Simulation summary

Compound  Space group  Case  experiment  Functional  Remark  Result
Ga2 Ru1  Fddd, #70  (001) biaxial strain, ε = +0.5%  unstrained Ga2 Ru1 (Fddd): band gap = 0.36 eV (polycrystal, 95% dense, Arrhenius fit of resistivity above 500 K)  B3PW91  -  computed energy gap 1.01 eV
3R-AgInO2  -  strained +1.2% in shear between [11-20] and [0001]  -  BLYP+D3  doubtful  direction-averaged hole mass m_h (harmonic mean) 1.238 m_e
C20H16Br4InS8Se8  P-1  -  -  HSE06+D3(BJ)  -  computed energy gap 0.00 eV
F2 O6 Pt1 S2  P-3, #147  -  -  DFT-LDA  -  volume per atom 12.5 Å³ per atom
CrRh12Zn3  P4/mmm  -  -  PET-OMat-S (machine-learned potential)  -  arithmetic mean of the Voigt and Reuss shear moduli 88.47 GPa; VRH-averaged elastic modulus E 231.6 GPa; c11 274.3 GPa; c12 163.4 GPa; c13 167.8 GPa; c33 272.1 GPa
Au1 Cu2 Sn4  R-3m, #166  -  -  r2SCAN meta-GGA  -  computed energy gap 0.00 eV
Ag4 Br8 Cd1 Hg1  Amm2, #38  -  -  MN15-L  -  median optical transition energy 7.344 eV
Pd2 Si2 U1  I4/mmm, #139  (001) biaxial strain, ε = +2.4%  unstrained Pd2 Si2 U1 (I4/mmm): volume = 17.67 Å³/atom (diffraction)  MACE-MPA-0 (machine-learned potential)  -  volume per atom 17.5 Å³ per atom
Cu2 Ge1 Te3  Fdd2, #43  -  Cu2 Ge1 Te3 (phase not stated): formation enthalpy = -92 kJ/mol (298 K, EMF)  GAM  doubtful: it includes the strain energy of another functional's geometry  ΔH_f 0.02 eV/atom
Ba2 Cl2 P1 Tl1  P-6m2, #187  (0001) biaxial strain, ε = +4.5%  -  r2SCAN meta-GGA  -  computed energy gap 0.51 eV
perovskite MgGeO3  -  -  bulk modulus = 229 GPa (perovskite)  MACE-MPA-0 (machine-learned potential)  -  bulk modulus B 189 GPa
Ge2 Si13 Sn1  P-42m, #111  -  -  GFN1-xTB (tight binding)  -  volume per atom 22.8 Å³ per atom
Ag1 Cl3 Mg1  R-3, #148  -  -  HSE06 hybrid DFT  -  lattice parameter along the a axis 6.551 angstrom; lattice constant c 18.35 angstrom; mass density 3.485 g/cc; average nearest-neighbor distance 2.528 angstrom
C10H8N2S2  P2_1/c, #14  at a pressure of 1.5 GPa  -  HSE06+D3  -  maximum distance from S to its first-shell neighbors 1.734 angstrom; volumetric strain -9.650 %
Li1 O2 Ta1  P-6m2, #187  -  -  AM05  -  density of states N(E) averaged over approximately E_F ± 0.4 eV 0.469 states/eV per atom
Al2 Co1 O6 Sr2  C2/m, #12  -  -  PBEsol+SOC  -  total magnetic moment per atom 0.27 μB/atom